DFT results

1. Ni4IrW (#216): OFR2 density of states within about 0.2 eV of the Fermi level 1.064 states/eV per atom
2. Sn2RhNiLa (#129): PBEsol density of states within about 0.2 eV of the Fermi level 0.532 states/eV per atom
3. AuMn4C2As (#187): HISS (remark: doubtful) density of states within about 0.2 eV of the Fermi level 0.322 states/eV per atom
4. Al3GaInY2Sb7 (#8): r2SCANh (remark: doubtful) computed band gap 0.38 eV
5. AuCsSe2 (#127), under 0.5 GPa pressure: GW (G₀W₀@r2SCAN) computed smallest direct gap 2.590 eV
6. CV2 (#60), uniaxial strain ∥ [100]: +2%: GFN1-xTB (tight binding) volume 11.2 Å³ per atom [observed: unstrained CV2 (Pbcn): volume 10.99 Å³/atom (diffraction)]
7. Mn13Fe3 (Amm2): PBEsol (remark: doubtful) energy of formation -0.02 eV per atom
8. LiCaP (#194), fixed SrLiP cell: HSE06 computed smallest direct gap 2.248 eV